Computed values

Ba$_2$(HF)$_3$(AsF$_6$)(BF$_4$)$_2$F (P6$_3$/mmc, #194) by r2SCAN meta-GGA (remark: has imaginary modes; without LO-TO splitting) -> highest zone-center phonon frequency 2941 cm-1
TaOBr$_2$Cl (C2/m, #12) by r2SCAN+rVV10 (remark: without LO-TO splitting) -> highest zone-center phonon frequency 454 cm-1
BaSrAuBi (F-43m, #216) by r2SCAN+rVV10 (remark: without LO-TO splitting) -> highest zone-center phonon frequency 103 cm-1
MgCd$_2$ZnTe$_4$ (I-4, #82) by r2SCAN+rVV10 (remark: without LO-TO splitting) -> highest zone-center phonon frequency 261 cm-1
NaCl-type mercuric telluride by r2SCAN+rVV10 (remark: has imaginary modes; without LO-TO splitting) -> highest zone-center phonon frequency 87 cm-1; vs measured: HgTe (zinc blende, F-43m): highest zone-centre phonon 116 cm⁻¹ (film, 1.5 K, resonant Raman scattering)
RbGa3(SeO3)2F6 (P63mc) by r2SCAN meta-GGA (remark: without LO-TO splitting) -> highest zone-center phonon frequency 887 cm-1
BaCrTeO$_6$ (C2, #5) by r2SCAN meta-GGA (remark: without LO-TO splitting) -> highest zone-center phonon frequency 711 cm-1
BiSb$_3$Se$_6$ (P2$_1$/m, #11) by r2SCAN+rVV10 (remark: without LO-TO splitting) -> highest zone-center phonon frequency 213 cm-1
ScTaS4 (P2/m) by r2SCAN+rVV10 (remark: has imaginary modes; without LO-TO splitting) -> highest zone-center phonon frequency 366 cm-1
LaO2 (P-1) by r2SCAN meta-GGA (remark: without LO-TO splitting) -> highest zone-center phonon frequency 1170 cm-1
ZnPdScO$_4$ (C2/c, #15) by r2SCAN meta-GGA (remark: without LO-TO splitting) -> highest zone-center phonon frequency 619 cm-1
YInSe$_3$ (R3m, #160) by r2SCAN+rVV10 (remark: without LO-TO splitting) -> highest zone-center phonon frequency 248 cm-1
BiCu$_2$GaSe$_4$ (I-42m, #121) by r2SCAN+rVV10 (remark: without LO-TO splitting) -> highest zone-center phonon frequency 241 cm-1
TlMnCl$_3$ (thallium manganese chloride) (Pnma, #62) by r2SCAN+U+rVV10 (remark: without LO-TO splitting) -> highest zone-center phonon frequency 271 cm-1
Y$_2$MgRhO$_6$ (P2$_1$/c, #14) by PBEsol+U (remark: without LO-TO splitting) -> highest zone-center phonon frequency 654 cm-1
YN (yttrium mononitride) (P6$_3$/mmc, #194) by r2SCAN meta-GGA (remark: without LO-TO splitting) -> highest zone-center phonon frequency 438 cm-1
RbGeBr$_3$ (rubidium germanium bromide) (Pna2$_1$, #33) by r2SCAN+rVV10 (remark: without LO-TO splitting) -> highest zone-center phonon frequency 216 cm-1
ZnSiO3 (Ibam) by r2SCAN meta-GGA (remark: without LO-TO splitting) -> highest zone-center phonon frequency 1092 cm-1
CaTm$_2$S$_4$ (Pnma, #62) by r2SCAN meta-GGA (remark: without LO-TO splitting) -> highest zone-center phonon frequency 332 cm-1
SrZnAs2O7 (P21/c) by r2SCAN meta-GGA (remark: without LO-TO splitting) -> highest zone-center phonon frequency 903 cm-1
TlZnPO$_4$ (thallium zinc phosphate) (P2$_1$, #4) by r2SCAN meta-GGA (remark: without LO-TO splitting) -> highest zone-center phonon frequency 1094 cm-1
Y$_2$Zr$_2$O$_5$Se$_2$ (I4/mmm, #139) by r2SCAN meta-GGA (remark: without LO-TO splitting) -> highest zone-center phonon frequency 825 cm-1
GaCr$_4$Se$_8$ (F-43m, #216) by r2SCAN meta-GGA (remark: without LO-TO splitting) -> highest zone-center phonon frequency 283 cm-1
SrAuIn (Pnma, #62) by r2SCAN meta-GGA (remark: without LO-TO splitting) -> highest zone-center phonon frequency 145 cm-1